Calculated properties

With r2SCAN, we obtain for HfZr3N4 (space group Cmmm) a calculated VBM–CBM gap of 0.00 eV. Calculations on orthorhombic TiVMo intermetallic (space group Imma) with WC yield a calculated VBM–CBM gap of 0.00 eV. With PBEsol+D3, we obtain for rhombohedral Hg1 S1 Se1 Zn1 (space group R3m) (superlattice period 2 + 2) a V/N of 23.7 Å^3/atom. Calculations on rhombohedral copper tantalum oxide (CuTaO₃) (space group R3̄c) with PBEsol yield a bulk elastic modulus of 237 GPa. Calculations on SiSe2 (space group Ibam) with PBE+D3(BJ) yield a calculated VBM–CBM gap of 1.47 eV. As measured, SiSe2 (phase not stated) has a band gap of 2.4 eV. With PBEsol, we obtain for Ag2InSn (space group P2/m) (1 + 1 superlattice) a V/N of 20.6 Å^3/atom. Calculations on cubic SrZrO3 (space group Pm-3m) with PBEsol yield a ρ of 5.347 g/cm^3, an avg. NN distance r_NN of 2.236 Å, a length of lattice vector a of 4.130 Å and an average bond length from Zr to its 6 closest atoms of 2.065 Å. In experiments on it, the density is 5.48 g/cm³ (cubic, theoretical density) and a = 4.154 Å (cubic perovskite, high-temperature phase, stable above 1360 K). Calculations on hexagonal C1 Hf1 N1 Ti1 (space group P6̄m2) (superlattice period 4 + 4) with MACE-MPA-0 (machine-learned potential) yield a formation energy of -1.23 eV atom⁻¹. Calculations on an atomically thin sheet of Bi2 Se1 Te2 (bilayer, 180° twist, Te on top of Te) with PBE+D3(BJ) yield an E_vac − E_VBM of 5.16 eV. With EAM (force field), we obtain for CoNiAg2Cu4 (space group P4/nmm) (2 + 2 superlattice) a V/N of 13.3 Å^3/atom. With LDA, we obtain for orthorhombic Cu₂CoSn intermetallic (space group Cmcm) (remark: doubtful) a largest single-site spin moment (m_max) of 0.288 μ_B. Calculations on tetragonal WSi₂ (space group I4/mmm) with PET-MAD-S 1.6 (machine-learned potential) yield a single-crystal elastic constant C44 of 182.4 GPa, a ν (Hill average) of 0.164, a polycrystalline longitudinal sound velocity of 6.647 km s⁻¹, a polycrystalline shear wave velocity of 4.213 km s⁻¹ and a θ_D from the mean sound velocity of 581.8 K. Measurements on WSi2 (I4/mmm) find a C44 of 211.6 GPa, a Poisson's ratio of 0.14 and a Debye temperature of 625 K (single crystal, from elastic constants, from pulse-echo elastic constants at room temperature). With PBE+D3, we obtain for an atomically thin sheet of indium gallium selenide (InGaSe₂) (parallel bilayer, Se-on-Se stacking) a binding energy per unit area between the two layers of 0.182 J m⁻². With LDA, we obtain for an atomically thin sheet of Bi1 Sc1 Se2 Te1 a calculated VBM–CBM gap of 1.39 eV. With PBE, we obtain for orthorhombic titanium niobium tantalum silicide (TiNbTa₂Si₈) (space group C222) (superlattice period 1 + 1) a ρ of 6.901 g/cm^3, an avg. NN distance r_NN of 2.552 Å, a length of lattice vector a of 4.807 Å, a lattice parameter b of 8.390 Å, a lattice parameter c of 8.680 Å and an average bond length from Ti to its 14 closest atoms of 2.860 Å. With PET-MAD-S 1.6 (machine-learned potential), we obtain for hexagonal YAgMg intermetallic (space group P6₃/mmc) a formation energy of -0.21 eV atom⁻¹. Calculations on an atomically thin sheet of indium sulfide (InS) (bilayer, one layer rotated by 180°, S at the hollow site) with SevenNet-l3i5+D3(BJ) (machine-learned potential) yield a binding energy per unit area between the two layers of 0.252 J m⁻². With RPBE, we obtain for tetragonal Fe₂Pt₄CuNi intermetallic (space group P4/mmm) (superlattice period 1 + 1) (remark: not the ground state) a magnetic moment per atom of 1.09 μB per atom. Calculations on greenockite (CdS) with HSE06@PBE yield a calculated VBM–CBM gap of 2.06 eV. As measured, it has a band gap of 2.53 eV (wurtzite, 300 K). Calculations on trigonal Al2 In2 N6 Sc1 Y1 (space group P3m1) (superlattice period 1 + 1) with PBEsol yield a formation energy of -0.93 eV atom⁻¹. With AM05, we obtain for TaInS2 (space group P-6m2) a formation energy of -0.99 eV atom⁻¹. With SevenNet-0 (machine-learned potential), we obtain for orthorhombic K1 O1 Se1 Tl1 (space group Pmm2) a V/N of 28.3 Å^3/atom. With MS2, we obtain for Ru2ZnSn (space group P4/mmm) a density of electronic states g(E) within roughly 0.4 eV on either side of the Fermi level of 0.971 states/eV per atom. With PET-OMat-S (machine-learned potential), we obtain for Fe2Sb2PS (space group Pm) a Hill-averaged shear modulus G_H of 73.66 GPa, a Hill Young's modulus E_H of 180.1 GPa and a highest zone-center phonon frequency of the computed cell of 371.0 1/cm.